We ran WC on ordered Sn0.375Si0.625 (P-43m) and found that its electron band mass is 0.16 m0.

When the (100) face of Ga2InAsSb2 (I-4m2) (slab thickness = 5.5 Å) is calculated with MACE-MPA-0 (machine-learned potential), the γ_surf is 0.16 J m⁻².

When CoGa2 (P4/mmm) is calculated with PBE, the E_form is -0.22 eV per atom.

When rock-salt TiN (Fm-3m) is calculated with PBE, the DOS within ~0.2 eV of E_F is 0.426 states/eV per atom and the Fermi-surface average of v_F is 7.005 10⁵ m/s.

When Pb incorporated on the Ga sublattice (PbGa) in ordered In0.5Ga0.5AlO3 (R3) (site fraction 1/4) is calculated with HSE06, the theoretical maximum gap around the Fermi energy is 1.757 eV, the theoretical E_LUMO − E_HOMO is 0.938 eV, the total magnetic moment per cell is 0.988 μB and the maximum local spin moment is 0.271 μB.

When alpha-CsSnI3 (Pm-3m) is calculated with optB88-vdW, the average volume per atom is 49.8 Å3/atom. In the lab, CsSnI3 (Pnma) shows a volume of 43.59 Å³/atom (300 K, diffraction).

We ran MACE-MPA-0+D3(BJ) (machine-learned potential) on the (11-20) surface of CdZnO2 (P3m1) (5.2 Å film) and found that its γ_surf is 0.94 J m⁻².

We ran r2SCAN on the (111) face of AuCu3-type YSn3 (slab thickness = 5.4 Å) and found that its DOS within ~0.2 eV of E_F is 0.552 states/eV per atom.

We ran AM05 on a slab cut parallel to the (110) plane of InP (≈8 Å thick, In → Al substitution at the outermost In sites) and found that its DOS within ~0.2 eV of E_F is 0.294 states/eV per atom.

When Fe incorporated on the Ga sublattice (FeGa) (site 2 of 3) in ordered In0.25Ga0.75As (R3m) (site fraction 1/12) is calculated with PBE (remark: doubtful), the lattice parameter c is 40.70 angstrom.

When ordered Hf0.5Zr0.5O2 (P-4m2) is calculated with HSEsol, the theoretical maximum gap around the Fermi energy is 5.892 eV and the theoretical E_LUMO − E_HOMO is 5.892 eV.

We ran vdW-DF-C09 on a sheet of Zr3Se2S4 (P-1) (1 layer) and found that its electron affinity χ is 5.26 eV.

When ZnCd2Ga2GeO8 (Cm) is calculated with PBE+D3(BJ) (remark: doubtful: it includes the strain energy of another functional's geometry), the ΔH_mix relative to Cd3Ga2GeO8 (Cm) and Zn3Ga2GeO8 (Cm) is -13.94 meV atom⁻¹.

When the (110) face of galena (PbS) (slab thickness = 6.3 Å) is calculated with r2SCAN (remark: doubtful: it includes the strain energy of another functional's geometry), the γ_surf is 0.67 J m⁻².

We ran PBE on Si4Ge3C (P-43m) and found that its DOS within ~0.4 eV of E_F is 0.095 states/eV per atom.

We ran HSE06 on the (110) surface of rock-salt NaBr (Fm-3m) (8.4 Å film) and found that its electron affinity χ is 2.02 eV. Experimentally, NaBr (Fm-3m) has an electron affinity of 0.4 eV (experimental parameter quoted from the review by Poole et al.).

When the neutral O self-interstitial (O_i) in ordered HfSn0.25Ge0.25Si0.5O4 (P-4m2) (24-atom simulation cell, with respect to the elemental phases) is calculated with LDA (remark: doubtful: it includes the strain energy of another functional's geometry), the defect formation enthalpy ΔH_f is 1.19 eV.

When Rb4F2BrCl (P4/m) is calculated with HSE06@PBE, the theoretical band gap E_g is 4.77 eV.

We ran rVV10 on WIr2 (Fd-3m) and found that its DOS within ~0.4 eV of E_F is 1.131 states/eV per atom.

When the (10-10) face of Pd3CuSn4 (P-3m1) (slab thickness = 3.6 Å) is calculated with optB88-vdW, the theoretical band gap E_g is 0.00 eV.

We ran r2SCAN+rVV10 on a two-dimensional structure of BN (P-6m2) (1L nanosheet) and found that its cleaving energy is 0.36 J m⁻².

We ran PBE on the (010) face of RhPtO4 (Cmmm) (slab thickness = 12.8 Å) and found that its DOS within ~0.2 eV of E_F is 0.606 states/eV per atom.

We ran PBEsol on ordered CuIn0.25Ga0.75O2 (P-3m1) and found that its bulk modulus K is 156 GPa.

We ran revPBE on the (010) face of yellow-phase CsPbI3 (slab thickness = 9.5 Å) (remark: doubtful: it includes the strain energy of another functional's geometry) and found that its γ_surf is 0.08 J m⁻².